First-principles data

Within vdW-DF-cx, zinc-blende AlP [F-43m] is found to have a cell length a of 5.483 Å. When it is measured, a = 5.45 Å (zincblende, 298 K).
K2Ca(CO3)2 [R-3m] was studied in revTPSS, where its cell length a equals 5.402 Å and its lattice parameter c equals 18.369 Å. As measured, it has a = 5.382, c = 18.156 Å (diffraction).